{"compound": "Ni₂CuAl", "space_group": "P4/mmm, no. 123", "method": "LDA", "volume [Å³/atom]": 11}
{"compound": "PS", "space_group": "C2/c, no. 15", "system": "pressurized to 4 GPa", "method": "HSE06+D3", "volume [Å³/atom]": 19, "expt.": "PS (C2/c) at ambient pressure: volume 23.57 Å³/atom (diffraction)"}
{"compound": "CsIF", "space_group": "I4/mmm, no. 139", "method": "HSE06", "volume [Å³/atom]": 35}
{"compound": "TiSi₂C₃", "space_group": "P3m1, no. 156", "method": "GGA-PBEsol", "volume [Å³/atom]": 11}
{"compound": "KCuF₂", "space_group": "I4̄2d, no. 122", "method": "HSE06", "volume [Å³/atom]": 16}
{"compound": "AgSn₂", "space_group": "C2/m, no. 12", "method": "GGA-PBEsol", "volume [Å³/atom]": 23}
{"compound": "LaScPd₂", "space_group": "P4/mmm, no. 123", "method": "MACE-MPA-0 (machine-learned potential)", "volume [Å³/atom]": 21}
{"compound": "K₂ThSnSeS₃", "space_group": "Pm, no. 6", "method": "r²SCAN", "volume [Å³/atom]": 29}
{"compound": "Zr2TiS2Se4", "space_group": "P3m1", "method": "HSE06+D3(BJ)", "volume [Å³/atom]": 22}
{"compound": "Cu₂HgSnS₂Se₂", "space_group": "Fmm2, no. 42", "method": "r²SCAN", "volume [Å³/atom]": 23}
{"compound": "ScCuS₂", "space_group": "P3m1, no. 156", "method": "SevenNet-0+D3(BJ) (machine-learned potential)", "volume [Å³/atom]": 18, "expt.": "volume 18.40 Å³/atom (diffraction)"}
{"compound": "ordered Ta₀.₅Nb₀.₅P", "space_group": "Pmm2, no. 25", "system": "biaxial ε∥ = -0.75%, (010) plane", "method": "r²SCAN+rVV10+SOC", "volume [Å³/atom]": 16}